- Ga1 In1 N2 (space group R3m): HSE06 computed direct band gap 1.185 eV; vs measured: In0.5Ga0.5N (alloy, wurtzite, P63mc): band gap 1.75 eV (film, 295 K, optical absorption)